Simulation summary

Task: estimate the DFT (PBEsol) result for InAl₂P₂As (space group I-4m2) (fixed InGa₂P₂As cell).
Answer: average nearest-neighbor distance 2.417 Å and Al-site bond length averaged over the 4 nearest neighbours 2.416 Å

Task: estimate the DFT (PBEsol) result for HgMgSeTe (space group R3m) (+6.75% shear strain between [11-20] and [0001]).
Answer: calculated direct gap E_g,dir 0.213 eV

Task: estimate the SCAN result for half-Heusler TiNiSn (space group F-43m).
Answer: atomic volume 16.9 Å³/atom
Experiment gives it a volume of 17.47 Å³/atom (diffraction).

Q: What does DFT (PBEsol) give for Pb₂TiSnO₆ (space group Pmm2)?
A: The formation energy from the elements is -1.90 eV/atom.

Q: What does r2SCAN meta-GGA give for NaPbSi (space group P6₃/mmc) (fixed InPbSi cell) (remark: doubtful)?
A: The density of electronic states g(E) within roughly 0.2 eV on either side of the Fermi level is 0.436 states/eV per atom.

Q: What does HSE06@PBE give for CsRbZrF₆ (space group P-3m1) (uniaxially strained by -1.5% along [1-100])?
A: The calculated direct gap E_g,dir is 9.586 eV.

Q: What does DFT (PBEsol) give for cubic SrTiO₃?
A: The atomic volume is 11.8 Å³/atom.
In the lab, it shows a volume of 11.91 Å³/atom (diffraction).

Q: What does DFT (PBE) give for a freestanding sheet of In₂Te₃?
A: The density of electronic states g(E) within roughly 0.2 eV on either side of the Fermi level is 0.379 states/eV per atom.

Q: What does optB88-vdW give for hexagonal CdSe (uniaxially strained by -1.5% along [0001])?
A: The E_strain is 1.100 meV/atom and the uniaxial normal stress (compression negative) is -0.776 GPa.

Q: What does DFT (PBEsol) give for TaGa3 (space group I4/mmm) (at 6 GPa)?
A: The density of electronic states g(E) within roughly 0.2 eV on either side of the Fermi level is 0.182 states/eV per atom.

Task: estimate the DFT (PBE) result for Nd₃Fe₆Bi₂Sb₃ (space group Pmmn).
Answer: cell parameter a 4.333 Å, unit-cell edge length b 12.77 Å and unit-cell edge length c 10.74 Å

Q: What does DFT (PBE) give for TiBiFe₂O₆ (space group R3)?
A: The formation energy from the elements is -1.68 eV/atom.

Q: What does DFT (PBE) give for wurtzite GaP (remark: without LO-TO splitting)?
A: The ω_max(Γ) is 354 1/cm.
As measured, GaP (F-43m) has a highest zone-centre phonon of 364.8 cm⁻¹ (far-infrared ellipsometry).

Task: estimate the PET-OMat-S (machine-learned potential) result for NaAgClBr (space group R3m) (-0.75% (0001) biaxial strain).
Answer: atomic volume 24.3 Å³/atom

Q: What does DFT (PBEsol) give for 4H-Ge?
A: The atomic volume is 23.0 Å³/atom.
As measured, Ge (Fd-3m) has a volume of 22.64 Å³/atom (298 K, diffraction).

Task: estimate the DFT (PBEsol) result for InAl₅Sb₂As₄ (space group Pmm2).
Answer: calculated direct gap E_g,dir 0.570 eV

Q: What does PET-OMAD-S (machine-learned potential) give for Li₂PbNSb (space group P4/mmm)?
A: The lowest zone-center optical phonon frequency (negative if imaginary) is -28.79 1/cm.

Q: What does vdW-DF-C09 give for SnBr2 (space group Pnma)?
A: The atomic volume is 29.4 Å³/atom.

Q: What does DFT (PBE) give for InGa₃Sb₄ (space group Amm2) (at 2 GPa)?
A: The atomic volume is 30.3 Å³/atom.

Task: estimate the Tersoff (force field) result for wurtzite ZnO (space group P63mc) (-1% uniaxial strain along [0001]).
Answer: E_strain 0.543 meV/atom and uniaxial normal stress (compression negative) -1.468 GPa

Task: estimate the DFT-LDA result for TaWMo (space group Fmm2) (+1.6% biaxial strain in the (001) plane).
Answer: density of electronic states g(E) within roughly 0.2 eV on either side of the Fermi level 0.477 states/eV per atom, avg. Fermi velocity v_F 7.778 10⁵ m/s, E_strain 10.39 meV/atom and mean in-plane stress (negative in compression) 6.342 GPa

Task: estimate the PET-OMAD-S (machine-learned potential) result for SiC (space group P63/mmc).
Answer: compression modulus 194 GPa
In the lab, SiC (β (cubic), F-43m) shows a bulk modulus of 224 GPa.

Q: What does LAK give for PdPtSn₈ (space group C222) (uniaxially strained by +3% along [100]) (remark: doubtful)?
A: The density of electronic states g(E) within roughly 0.2 eV on either side of the Fermi level is 0.327 states/eV per atom and the E_strain is 6.708 meV/atom.

Task: estimate the PBEsol+D3 result for Cd₂SeTe (space group R-3m).
Answer: density of electronic states g(E) within roughly 0.2 eV on either side of the Fermi level 0.367 states/eV per atom and avg. Fermi velocity v_F 4.443 10⁵ m/s

Task: estimate the optB88-vdW result for TiNiGeV (space group Pmn2₁).
Answer: atomic volume 13.9 Å³/atom

Task: estimate the HSE06 hybrid DFT result for tetragonal PbTiO₃ (space group P4mm).
Answer: calculated direct gap E_g,dir 3.936 eV

Task: estimate the DFT (PBE) result for Fe₃Ni₄Hg (space group Pmmm).
Answer: atomic volume 12.5 Å³/atom

Q: What does PET-OMAD-S (machine-learned potential) give for Ag₂In₂Si (space group Cm)?
A: The formation energy from the elements is 0.16 eV/atom.

Task: estimate the AM05 result for CaAgCoAs2 (space group I-4m2) (-1.5% biaxial strain in the (001) plane).
Answer: density of electronic states g(E) within roughly 0.4 eV on either side of the Fermi level 0.752 states/eV per atom and maximum spin magnetic moment on a single atom 1.203 μ_B

Task: estimate the PBE+D3 result for pyrite-type SiAs₂.
Answer: atomic volume 18.7 Å³/atom
In experiments on it, the volume is 18.21 Å³/atom (diffraction).

Q: What does rev-vdW-DF2 give for GeSi₄C₅ (space group R3m) (at 0.5 GPa)?
A: The calculated band gap is 0.00 eV.

Task: estimate the DFT (PBEsol) result for TaWMo₂N₄ (space group P3m1) (uniaxially strained by +1% along [0001]).
Answer: atomic volume 10.1 Å³/atom